When PrScO3 (Pnma) is measured, the band gap is 4.74 eV. At the r2SCAN0 level, praseodymium scandate (Pnma) (single point on the r2SCAN geometry) (remark: 4f levels left out) shows a calculated band-gap energy of 7.23 eV.
In experiments on La3CuO2S3 (Pnma), the volume is 19.20 Å³/atom (diffraction). At the revPBE+D3 level, La3CuO2S3 (Pnma) shows a volume of 18.6 Å³/atom.
At the rev-vdW-DF2 level, Bi1 Ge1 Rb1 S4 (P2₁/c) shows an E_form of -0.69 eV atom⁻¹.
According to r2SCAN+rVV10, eitelite Na₂Mg(CO₃)₂ has an effective isotropic shear modulus μ of 43.1 GPa, a polycrystalline Young's modulus E of 110 GPa, a ν_iso of 0.274, a second-order elastic constant C11 of 193 GPa, a second-order elastic constant C12 of 51.8 GPa and a second-order elastic constant C13 of 38.8 GPa.